Simulation summary

Formula; Space group; System; Theory; Remark; Result; expt.
tetragonal ordered CdS₀.₄Se₀.₄Te₀.₂; No. 119; -1.5% uniaxial strain along [001]; PBEsol; -; average volume per atom 27.7 A^3/atom; -
trigonal In₃SbAs₂; No. 156; -; SevenNet-0 (machine-learned potential); -; "arithmetic mean of the Voigt and Reuss shear moduli 13.44 GPa; polycrystalline Young's modulus (Hill) 36.18 GPa; stiffness matrix element C11 54.87 GPa; stiffness matrix element C12 29.39 GPa; stiffness matrix element C13 30.11 GPa; stiffness matrix element C33 65.08 GPa"; -
Zr₂VTiSe₈; -; 2D sheet; WC; -; total magnetic moment per atom 0.09 Bohr magnetons per atom; -
tetragonal Pb₂TiSnO₆; No. 107; +0.5% biaxial strain in the (001) plane; PBE; -; "hole effective mass (harmonic mean over directions) 0.739 m₀; strain energy 0.361 meV per atom; average in-plane normal stress (+ tensile, − compressive) 0.766 GPa"; -
rhombohedral LiCuIBr; No. 160; -; PBE0; -; calculated VBM–CBM gap 3.60 eV; -
In2S3; I41/amd; -; PBEsol+D3; doubtful: it includes the strain energy of another functional's geometry; ΔE_f -0.73 eV per atom; formation enthalpy = -360 kJ/mol, or -0.74 eV/atom (298 K, thermochemical tables)
orthorhombic ZrPtSi₂; No. 26; -2% uniaxial strain along [010]; PET-OMAD-S (machine-learned potential); -; average volume per atom 16.2 A^3/atom; -
trigonal NbSi₄C₅; No. 156; -; MACE-MPA-0 (machine-learned potential); -; bulk modulus 180 GPa; -